Calculated properties

compound & space group & case & theory & result & experiment \\
\hline
ZrSSe & - & sheet & MS2 & ionisation energy 6.1 eV & - \\
Ag3Cu3Sn2 & Pm, monoclinic & -1% uniaxial deformation along [001] & PBEsol & volume 16 Å³ per atom & - \\
Yb2RbTlS2Se2 & R3m & -1.2% biaxial strain in the (0001) plane & PBEsol & out-of-plane strain normal to (0001) 1.104 % & - \\
breithauptite (NiSb) & - & - & PBEsol & in-plane ρ0 × λ (⊥ c) 9.453 10⁻¹⁶ Ω m²; c-axis resistivity–mean free path product 10.37 10⁻¹⁶ Ω m² & - \\
Cu3SbS4 & R3m, rhombohedral & P = 1.5 GPa & PBE+D3(BJ) & volume 19 Å³ per atom & Cu3SbS4 (I-42m) at ambient pressure: volume = 19.55 Å³/atom (diffraction) \\
Co4SiGe3 & R3 & +2% biaxial strain in the (0001) plane & PBEsol & calculated energy band gap 0.0 eV & - \\
MnRh2O4 & Fd-3m, cubic & (001)-plane biaxial strain: -2.4% & PBEsol & calculated smallest valence-to-conduction band gap at the same k-point 0.457 eV & - \\
rock-salt TiN & Fm-3m & +1% uniaxial strain along [110] & GFN1-xTB (tight binding) & volume 9 Å³ per atom & unstrained TiN (Fm-3m): volume = 9.49 Å³/atom (diffraction) \\
CdSnCl4 & C2/m, monoclinic & - & LDA & orientationally averaged effective hole mass (harmonic average) 1.619 m₀ & - \\
Zr2CS MAX phase & P63/mmc & - & optB86b-vdW & D(E) averaged from about 0.2 eV below to about 0.2 eV above EF 0.196 states/eV per atom & - \\
CsNaF2 & R-3m & - & LDA & calculated energy band gap 5.5 eV & - \\
TiB12C2 & R-3m, rhombohedral & - & PET-OMAD-S (machine-learned potential) & E_f -0.1 eV atom⁻¹ & - \\
W2Nb3 & Fmmm, orthorhombic & - & r2SCAN & D(E) averaged from about 0.2 eV below to about 0.2 eV above EF 0.820 states/eV per atom & - \\
Zn2PbP2 & P-4m2, tetragonal & - & PBE & compression modulus 66 GPa & - \\
Hf3TiCN3 & P4mm, tetragonal & ε_biax = +2% in the (110) plane, all other strains zero & MACE-MPA-0 (machine-learned potential) & strain energy 18.04 meV atom⁻¹; average in-plane stress (tensile positive) 11.95 GPa & - \\
cubic SrHfO3 & Pm-3m & - & PBE & ρ 7.325 g/cm^3; average nearest-neighbor distance 2.244 Å; cell length a 4.145 Å; mean distance between the hafnium site and the 6 closest atoms 2.072 Å & a = 4.08 Å (E2_1 (perovskite type), listed as cubic, diffraction); SrHfO3 (orthorhombic perovskite, Pnma): density = 7.6 g/cm³ \\